r²SCAN gives Al4CuIr3La2 [C222, #21] a unit-cell parameter a of 5.983 Å, a unit-cell edge length b of 5.984 Å and a unit-cell parameter c of 10.52 Å.

HSE06 gives As substituting for P (site 1 of 2) in Ba3In2P4 [C2/c] (1 in 16) a unit-cell parameter a of 14.07 Å, a unit-cell edge length b of 10.90 Å, a unit-cell parameter c of 7.122 Å, a mean dopant–neighbour distance over the 2 closest atoms of 2.708 Å and a volumetric strain based on volume per atom of 0.447 %.

r²SCAN gives the point defect Sc_Hf (site 4 of 4) in C8Hf7Ti [C2/m, #12] (substituted fraction x = 1/14) a unit-cell parameter a of 11.29 Å, a unit-cell edge length b of 6.518 Å, a unit-cell parameter c of 5.639 Å, a mean dopant–neighbour distance over the 6 closest atoms of 2.324 Å and a volumetric strain based on volume per atom of 0.006 %.

PBEsol predicts that Ag5Cu6NiSn4 [Pm, #6] has a unit-cell parameter a of 4.814 Å, a unit-cell edge length b of 4.439 Å and a unit-cell parameter c of 11.68 Å.

r²SCAN gives the point defect Na_Nb in A15 niobium-germanium (substituted fraction x = 1/24) a unit-cell parameter a of 5.157 Å, a mean dopant–neighbour distance over the 14 closest atoms of 3.058 Å and a volumetric strain based on volume per atom of 0.568 %.

PBEsol gives a (010) film of PbS2 (about 10 Å thick) a unit-cell parameter a of 4.366 Å, a unit-cell edge length b of 5.380 Å, a mean nearest-neighbour (NN) spacing of 2.323 Å and an out-of-plane distance between the outermost atoms of 7.385 Å.

r²SCAN predicts that Ca10PbSb5 [Amm2, #38] (mid pair) has a unit-cell parameter a of 13.95 Å, a unit-cell edge length b of 15.81 Å, a unit-cell parameter c of 9.118 Å and a shortest Pb···Pb pair distance d_min of 4.988 Å.

r²SCAN gives scandium monotelluride [P63/mmc, #194] a unit-cell parameter a of 4.130 Å and a unit-cell parameter c of 13.77 Å. Experiment gives ScTe (P63/mmc) a = 4.097, c = 13.602 Å (293 K, diffraction).

r²SCAN predicts that the point defect Co_Ni in cubic perovskite strontium nickelate (substituted fraction x = 1/8) has a unit-cell parameter a of 3.798 Å, a mean dopant–neighbour distance over the 6 closest atoms of 1.899 Å and a volumetric strain based on volume per atom of -0.260 %.

rVV10 predicts that Mo2STe7V2 [P3m1, #156] has a unit-cell parameter a of 3.575 Å and a unit-cell parameter c of 27.64 Å.

r²SCAN predicts that the point defect As_N (site 2 of 3) in CN5Zr6 [C2/m, #12] (6.67% As doping) has a unit-cell parameter a of 5.711 Å, a unit-cell edge length b of 9.900 Å, a unit-cell parameter c of 5.722 Å, a mean dopant–neighbour distance over the 6 closest atoms of 2.511 Å and a volumetric strain based on volume per atom of 3.762 %.

r²SCAN+D3(BJ) gives the point defect Bi_Se in AgNbO7Se2 [Cmcm, #63] (substituted fraction x = 1/8) a unit-cell parameter a of 10.79 Å, a unit-cell edge length b of 7.777 Å, a unit-cell parameter c of 7.300 Å, a mean dopant–neighbour distance over the 3 closest atoms of 2.151 Å and a volumetric strain based on volume per atom of 0.549 %.

r²SCAN predicts that the point defect Br_S in Hg2STe [I-42d, #122] (substituted fraction x = 1/8) has a unit-cell parameter a of 6.304 Å, a unit-cell parameter c of 12.62 Å, a mean dopant–neighbour distance over the 4 closest atoms of 3.039 Å and a volumetric strain based on volume per atom of 2.953 %.

r²SCAN predicts that CdSe2TeZn2 [Cm, #8] has a unit-cell parameter a of 13.92 Å, a unit-cell edge length b of 4.218 Å and a unit-cell parameter c of 12.00 Å.

r²SCAN gives NbRh2Ta5 [P-4m2, #115] a unit-cell parameter a of 5.149 Å and a unit-cell parameter c of 5.121 Å.

r²SCAN predicts that the point defect Sc_Ta in gamma-Ba4O9Ta2 [P63/m, #176] (substituted fraction x = 1/4) has a unit-cell parameter a of 6.105 Å, a unit-cell parameter c of 16.61 Å, a mean dopant–neighbour distance over the 3 closest atoms of 2.028 Å and a volumetric strain based on volume per atom of 0.807 %.

r²SCAN gives A15 IrV3 a unit-cell parameter a of 4.761 Å, a density of 10.62 g/cc, a mean nearest-neighbour (NN) spacing of 2.451 Å and an Ir–neighbour distance averaged over the 12 closest atoms of 2.662 Å. As measured, it has a = 4.786 Å (Cr3Si type).

r²SCAN gives the point defect P_O (next to 1 Ni and 2 W) in nickel tungstate [P2/c, #13] (substituted fraction x = 1/16) (remark: not the ground state) a unit-cell parameter a of 4.590 Å, a unit-cell edge length b of 5.792 Å, a unit-cell parameter c of 5.067 Å, a mean dopant–neighbour distance over the 3 closest atoms of 2.103 Å and a volumetric strain based on volume per atom of 5.558 %.

HSE06 gives MgPbS3Sn [P3m1, #156] a unit-cell parameter a of 3.995 Å and a unit-cell parameter c of 9.959 Å.

r²SCAN gives the point defect Ag_Pt (next to 3 Ca, 3 In, 1 La and 4 Pt) in CaIn2LaPt4 [P-6m2, #187] (substituted fraction x = 1/16) a unit-cell parameter a of 4.614 Å, a unit-cell parameter c of 9.256 Å, a mean dopant–neighbour distance over the 11 closest atoms of 3.020 Å and a volumetric strain based on volume per atom of 0.836 %.

r²SCAN gives Cs2SrMgBi2 [P-4m2] a unit-cell parameter a of 5.402 Å and a unit-cell parameter c of 9.142 Å.

PBEsol gives Ag3Co2Cu3 [R-3m, #166] a unit-cell parameter a of 2.663 Å and a unit-cell parameter c of 51.90 Å.

r²SCAN gives the point defect Pt_Fe in CsCl-type iron monoaluminide (6.25% Pt doping) (remark: doubtful: the cells may be in different spin or electronic states, so their differences needn't come from the stated change) a unit-cell parameter a of 2.926 Å, a mean dopant–neighbour distance over the 8 closest atoms of 2.602 Å and a volumetric strain based on volume per atom of 8.232 %.

r²SCAN predicts that Ca substituting for Mg (4-fold site) in Mg3Nb6O11 [P-3m1] (1 in 6) has a unit-cell parameter a of 6.087 Å, a unit-cell parameter c of 7.520 Å, a mean dopant–neighbour distance over the 4 closest atoms of 2.156 Å and a volumetric strain based on volume per atom of 2.006 %.